DFT results

PBEsol run on Ni2Pd3PtSi3 (space group Amm2), +3% uniaxial strain along [100] finished: V/N = 13.1 Å³ per atom
PBEsol run on CdZrO2Se (space group P4/mmm) finished: electronic density of states near the Fermi level (within about 0.2 eV) = 0.225 states/eV per atom
PET-OMat-S (machine-learned potential) run on ZrTi4V2N7 (space group R3m), +1% biaxial strain in the (0001) plane finished: V/N = 9.8 Å³ per atom
PBEsol run on NaO (space group Immm), -3.6% biaxial strain in the (010) plane finished: directionally averaged hole effective mass (harmonic mean) = 2.660 m_0
SCAN run on hexagonal NbB2, +0.5% uniaxial strain along [1-100] finished: electronic density of states near the Fermi level (within about 0.2 eV) = 0.332 states/eV per atom, ⟨vF⟩ = 8.392 10⁵ m/s, ΔE vs. the undeformed cell = 0.414 meV/atom, uniaxial stress (tension positive) = 2.708 GPa
r2SCAN run on RbCsFCl (space group P4mm), +1.5% uniaxial strain along [110] finished: calculated minimum direct band gap = 5.346 eV
PET-MAD-S 1.6 (machine-learned potential) run on PdPtTi2Si4 (space group Pm) finished: polycrystalline shear modulus in the Voigt-Reuss-Hill approximation = 40.69 GPa, Young's modulus (Voigt–Reuss–Hill average) = 111.4 GPa, polycrystalline Poisson's ratio ν (Hill average) = 0.369, aggregate compressional wave velocity VP = 5.248 km s⁻¹, polycrystalline shear wave velocity = 2.393 km s⁻¹, elastic-constant Debye temperature TD = 326.4 K
PBE run on IrWO4 (space group Pmmm), -1% uniaxial strain along [100] finished: electronic density of states near the Fermi level (within about 0.4 eV) = 0.477 states/eV per atom
PBEsol run on VAsBr (space group Cmmm) finished: electronic density of states near the Fermi level (within about 0.4 eV) = 0.618 states/eV per atom
LDA run on Mo3WS8 (space group Pmm2) finished: directionally averaged hole effective mass (harmonic mean) = 0.702 m_0
PBE run on Mn3NiTe4 (space group C2/m) finished: net spin moment = 0.44 Bohr magnetons per atom
PBEsol run on Ga2InScO6 (space group P3m1), at 4 GPa finished: relative volume change = -2.124 %
r2SCAN run on MAX-phase Cr2CGe finished: unit-cell parameter a = 2.924 Å, unit-cell parameter c = 11.91 Å, ρ = 7.101 g cm⁻³, nearest-neighbor distance averaged over all atoms = 2.126 Å; vs experiment: a = 2.955, c = 12.107 Å (powder XRD), density = 6.9 g/cm³ (211 MAX phase)
LDA run on CuPt-ordered In2PAs (space group R3m), -0.5% uniaxial strain along [0001] (remark: without LO-TO splitting) finished: highest Γ-point phonon frequency = 313 cm-1
PBE run on Cd2SSe (space group P4/mmm) (remark: doubtful) finished: electronic density of states near the Fermi level (within about 0.2 eV) = 0.078 states/eV per atom
PBEsol+U run on VLaO3 (space group Pm-3m) finished: V/N = 11.3 Å³ per atom; vs experiment: volume = 11.96 Å³/atom (diffraction)
PBE run on CdZn3O4 (space group Amm2), +1% biaxial strain in the (001) plane finished: unit-cell parameter a = 3.380 Å, unit-cell edge length b = 6.816 Å, unit-cell parameter c = 9.405 Å, ρ = 5.710 g cm⁻³, nearest-neighbor distance averaged over all atoms = 2.029 Å, shortest Zn–X distance (X in the first shell) = 1.978 Å
PBE run on Ni3CoSi8 (space group C2/m), +3.6% shear strain between [010] and [100] finished: calculated electronic band gap = 0.00 eV
PBE run on HfHgCu2S4 (space group I-42m) (remark: without LO-TO splitting) finished: highest Γ-point phonon frequency = 360 cm-1
PBE run on CoPdGeSi (space group P21) finished: calculated electronic band gap = 0.00 eV
r2SCAN+rVV10 run on tetragonal WO3 (space group P4/nmm) finished: ΔE relative to P-421m = 8.53 meV/atom
PBE run on CsTlTiF6 (space group P3m1), -3% uniaxial strain along [11-20] finished: calculated electronic band gap = 3.96 eV
SCAN run on Ru2LaLiO6 (space group P4/mmm) finished: electronic density of states near the Fermi level (within about 0.2 eV) = 0.226 states/eV per atom, max. atomic spin moment ms = 1.383 μ_B
PET-MAD-S 1.6 (machine-learned potential) run on C54 TiSi2 (space group Fddd), +2.4% uniaxial strain along [010], other dimensions held finished: ΔE vs. the undeformed cell = 6.212 meV/atom, uniaxial stress (tension positive) = 5.719 GPa